DFT results

According to optB88-vdW, tetragonal HfO$_6$RuSr$_2$ in I4/m, tetragonal has a ΔH$_f$ of -2.93 eV per atom.
According to PBE+D3(BJ), an atomically thin sheet of rhombohedral antimony(III) telluride in R-3m, rhombohedral (3 layers thick) has an energy of cleavage of 0.48 J m-2.
At the vdW-DF level, orthorhombic LaMnSi$_2$ in Cmcm, orthorhombic shows a mean density of states in a window of roughly ±0.4 eV centred on E$_F$ of 0.511 states/eV per atom, a DOS spin polarization near E$_F$ of -22.24 % and a highest spin magnetic moment among all atomic sites of 1.835 μB. Measurements on it find an ordered moment of 2.07 μB (for Mn, 2 K, neutron powder diffraction).
According to GGA-PBEsol, the (001) surface of C54 TiSi2 in Fddd (4.3 Å film) has a surface energy of 2.07 J m-2.
At the r²SCAN level, cubic ordered Na$_{0.75}$Li$_{0.25}$F in Pm-3m, cubic shows a volume per atom of 11.3 Å³/atom.
According to SevenNet-0 (machine-learned potential), tetragonal Ge$_2$LaNbO$_8$ in I-4m2, tetragonal has a ΔH$_f$ of -2.22 eV per atom.
According to GGA-PBE, the (100) face of monoclinic ordered CoGe$_{0.5}$Si$_{0.5}$ in C2/m, monoclinic (slab thickness = 17.3 Å) has a mean NN distance of 2.331 Å, a film thickness (nucleus to nucleus) of 15.92 Å and a shortest interatomic distance d$_{min}$ of 2.261 Å.
According to GGA-PBE, the (110) face of cubic CoTi in Pm-3m, cubic (slab thickness = 8.3 Å) (remark: doubtful) has a DOS spin polarization near E$_F$ of 28.74 %.